{"compound": "AlInN2", "space_group": "R-3m", "method": "PET-OMAD-S (machine-learned potential)", "formation energy [eV/atom]": -0.5}
{"compound": "GaTe", "system": "2D sheet", "method": "optB88-vdW", "electron affinity [eV]": 4.1}
{"compound": "InP", "system": "-1.5% strain applied along the [110] axis", "method": "DFT (PBEsol)", "remark": "without LO-TO splitting", "highest zone-center phonon [cm-1]": 299, "measured": "unstrained InP (zinc blende (B3), F-43m): highest zone-centre phonon = 306.9 cm⁻¹ (confocal micro-Raman)"}
{"compound": "PbCdO₂", "space_group": "P4/nmm", "method": "LAK", "remark": "doubtful: it includes the strain energy of another functional's geometry", "formation energy [eV/atom]": -1.3}
{"compound": "HgTe", "space_group": "P3221", "system": "+2% biaxial strain in the (0001) plane", "method": "PET-OMat-S+D3(BJ) (machine-learned potential)", "volume [Å³/atom]": 31, "measured": "unstrained HgTe (F-43m): volume = 33.85 Å³/atom (diffraction)"}
{"compound": "Pr3Tl", "space_group": "Pm-3m", "system": "on the lattice of La3Tl", "method": "r2SCAN meta-GGA", "density of states within about 0.2 eV of the Fermi level [states/eV per atom]": 1.256, "mean Fermi velocity [10⁵ m/s]": 1.911, "spin polarisation near the Fermi level [%]": 65.29, "largest spin moment on one atom [μB]": 2.660}
{"compound": "LiFe₂CuO₆", "space_group": "R32", "method": "MACE-MPA-0 (machine-learned potential)", "remark": "not the ground state", "volume [Å³/atom]": 10}
{"compound": "KTiSe₂", "space_group": "R3m", "system": "-3% equibiaxial strain in (0001)", "method": "DFT (PBEsol)", "strain normal to the (0001) plane [%]": 1.967}